Calculated properties

Formula & Symmetry & System & measured & Functional & Result \\
\hline
Mo2WTaAs4 & P-6m2 & - & - & LDA (VWN) & near-Fermi-level density of states (DOS, window half-width ≈ 0.2 eV) 1.047 states/eV per atom \\
NiMnSb2S6 & C2 & - & - & LDA & near-Fermi-level density of states (DOS, window half-width ≈ 0.2 eV) 0.606 states/eV per atom; spin polarization near E_F -6.86 %; largest single-site spin moment (m_max) 2.060 μ_B \\
RuO2 (ruthenium dioxide) & P42/mnm & at p = 6 GPa & RuO2 (P42/mnm) at ambient pressure: volume 10.45 Å³/atom (diffraction) & PBEsol & average volume per atom 10.1 Å3/atom \\
VSiC2 & P63mc & - & - & PET-OMat-S (machine-learned potential) & average volume per atom 11.1 Å3/atom \\
GeSi2N4 & Pm & -2% equibiaxial strain in (100) & - & PBEsol & electron effective mass 0.43 m_0 \\
zinc-blende GeC & F-43m & - & - & GFN1-xTB (tight binding) & modulus of rigidity (Hill average) 108.5 GPa; modulus of elasticity (Hill average) 265.1 GPa; relative energy vs. the P3m1 polymorph -4.41 meV per atom; Poisson's ratio from the Hill-averaged bulk and shear moduli 0.222; empirically estimated Vickers hardness 16.38 GPa \\
SnSi5C6 & C2 & at p = 10 GPa & - & PBEsol & average volume per atom 10.7 Å3/atom \\
Ni5Fe2Mn & C222 & +3% equibiaxial strain in (001) & - & PBEsol & unit cell dimension a 5.070 angstrom; b lattice parameter 7.337 angstrom; c lattice constant 4.868 angstrom; density 8.437 g/cc; mean nearest-neighbour (NN) spacing 2.418 angstrom; shortest Mn–X distance (X in the first shell) 2.434 angstrom \\
Mo5Co3Pt2 & P4/mmm & - & - & MACE-MPA-0 (machine-learned potential) & modulus of rigidity (Hill average) 118.6 GPa; modulus of elasticity (Hill average) 311.8 GPa; elastic stiffness constant C11 450.0 GPa; elastic stiffness constant C12 172.6 GPa; elastic stiffness constant C13 199.6 GPa; elastic stiffness constant C33 479.5 GPa \\
SrCo4BiO7 & Cmc21 & - & - & r²SCAN & magnetic moment per atom 0.01 μB per atom \\
GaY2P3 & P-6m2 & - & - & LDA & heat of formation -0.91 eV per atom \\
Hg2MnS3 & I-4m2 & - & - & PBE & calculated band gap E_g 0.33 eV \\